According to GGA-PBEsol, tetragonal Pt2BaAs [#122] (at a pressure of 1 GPa) has an atomic volume of 26.7 Å^3/atom. According to GGA-PBEsol, trigonal Ag2PbS2 [#164] has a bulk modulus B_0 of 71 GPa. According to GGA-PBEsol, orthorhombic CsHO [#36] (remark: doubtful: it relaxed to a cell whose proportions differ from the given one's by over 8%) has a maximum phonon frequency at Γ (simulation cell) of 3314 cm⁻¹. According to SCAN, orthorhombic NiTaHfSi3 [#38] has a computed band gap of 0.00 eV. According to rVV10, GeAs2Te4 [R-3m] (-1.2% biaxial strain in the (0001) plane) has a lowest zone-centre optic mode frequency (negative when imaginary) of -59.36 cm⁻¹. At the AM05 level, rhombohedral Lu2OSeF2 [#166] (+2% biaxial strain in (11-20), no Poisson relaxation) shows a computed band gap of 2.45 eV. At the HISS level, YAgTiS4 [Imma] (on the lattice of YAgHfS4) shows a computed E_g (direct) of 1.430 eV. According to r2SCAN+D3(BJ), beta-V2O5 (+2.4% biaxial strain in (001), no Poisson relaxation) has a computed E_g (direct) of 2.071 eV. As measured, unstrained V2O5 (Pmmn) has a smallest direct gap of 2.3 eV (powder, diffuse reflectance). At the GGA-PBEsol level, monoclinic Cd2SrRb2S4 [#12] (under biaxial strain of +1% in the (001) plane) shows an atomic volume of 28.3 Å^3/atom. According to GGA-PBEsol, tetragonal Sb2Te3 [#109] has an atomic volume of 33.5 Å^3/atom. In the lab, Sb2Te3 (R-3m) shows a volume of 31.97 Å³/atom (302 K, diffraction). According to GGA-PBEsol, rhombohedral SnPb2Cd2S5 [#160] has an atomic volume of 22.8 Å^3/atom. According to WC, Mg7CdO8 [Cmmm] (remark: doubtful: it includes the strain energy of another functional's geometry) has an E_form of -2.71 eV per atom. At the SevenNet-l3i5 (machine-learned potential) level, monoclinic Mg2Si2Bi3Sb [#5] shows an E_form of 0.13 eV per atom. At the WC level, TiIr2Au [P4/mmm] shows a density of states N(E) averaged over approximately E_F ± 0.2 eV of 0.691 states/eV per atom and a mean Fermi speed of 3.528 10⁵ m/s. According to r²SCAN, tetragonal CdHg4S3Se2 [#107] has a D_calc of 8.830 g/cm^3, a mean distance to the closest neighbouring atom of 2.722 Å, a lattice parameter a of 3.972 Å, a c-axis lattice parameter of 27.87 Å and a mean distance between the mercury site and the 6 closest atoms of 2.800 Å. According to r²SCAN, orthorhombic Co3Ba2S5 [#65] (remark: not the ground state; doubtful) has a total magnetic moment per atom of 0.61 μB/atom. At the mBEEF level, rhombohedral SnPdF6 [#148] (+1.5% biaxial strain in (0001), no Poisson relaxation) shows a density of states N(E) averaged over approximately E_F ± 0.2 eV of 0.744 states/eV per atom, a strain energy per atom of -0.454 meV per atom and an average of the two in-plane principal stresses (tension taken as positive) of 0.330 GPa. According to LMBJ, monoclinic LaHS2 [#11] has a computed E_g (direct) of 3.158 eV. At the r2SCAN+D3(BJ)-ATM+SOC level, trigonal Zn2LaBaSi2 [#164] (under biaxial strain of -1% in the (0001) plane) shows a computed band gap of 0.00 eV. According to MACE-MPA-0 (machine-learned potential), TiSiC2 [P63mc] has an atomic volume of 11.6 Å^3/atom. According to GGA-PBEsol, tetragonal Zn2HgBeS4 [#121] has an elastic stiffness coefficient c13 of 62.79 GPa, an elastic stiffness coefficient c33 of 101.0 GPa, an elastic stiffness coefficient c44 of 45.94 GPa, a Poisson's ratio ν_H in the Hill approximation of 0.307, an isotropic aggregate V_P of 4.921 km/s and a transverse sound velocity v_t of the polycrystalline aggregate of 2.596 km/s. According to r²SCAN, trigonal RhRbTe2 [#164] (remark: without LO-TO splitting) has an ω_max(Γ) of 194 cm⁻¹. According to MACE-MPA-0 (machine-learned potential), monoclinic In2NaKBr4 [#10] has an E_form of -1.28 eV per atom. According to HISS+SOC, cubic Ba4As [#221] has a density of states N(E) averaged over approximately E_F ± 0.2 eV of 0.981 states/eV per atom. At the MACE-MPA-0 (machine-learned potential) level, rhombohedral AlNb2TiC3 [#160] (remark: without LO-TO splitting) shows an ω_max(Γ) of 593 cm⁻¹. At the MS1 level, GaMn2C MAX phase shows a density of states N(E) averaged over approximately E_F ± 0.2 eV of 0.385 states/eV per atom, a spin polarization ratio near the Fermi energy of -44.34 % and a largest on-site spin moment of 2.563 Bohr magnetons. When GaMn2C (P63/mmc) is measured, the ordered moment is 1.51 μB (film, 150 nm, for Mn, 300 K, neutron diffraction). At the GGA-PBEsol level, SrZnO2 [Cmcm] shows an E_form of -2.15 eV per atom. According to LDA, cubic TiRb2F6 [#225] has a computed band gap of 5.21 eV. According to PBEsol+D3(BJ), orthorhombic Cd2MgS2Se [#44] (at a pressure of 3 GPa) has a lowest zone-centre optic mode frequency (negative when imaginary) of 34.40 cm⁻¹. According to rVV10, trigonal VTaCSe2 [#156] has an elastic stiffness coefficient c33 of 73.03 GPa, an elastic stiffness coefficient c44 of 17.98 GPa and a Poisson's ratio ν_H in the Hill approximation of 0.238. According to HISS, hexagonal AlRuMo4N2 [#187] (using the Ti4RuAlN2 cell parameters) has a density of states N(E) averaged over approximately E_F ± 0.2 eV of 0.808 states/eV per atom. According to LDA, CsCl-type CoTi (under +4.5% shear between [001] and [110]) (remark: doubtful) has a strain energy per atom of 4.665 meV per atom and a τ_shear of 2.760 GPa.